Calculations on NbN (niobium nitride) in #186 with SevenNet-l3i5 (machine-learned potential) yield a volume per atom of 13.4 Å^3/atom. As measured, NbN (Fm-3m) has a volume of 10.57 Å³/atom (diffraction).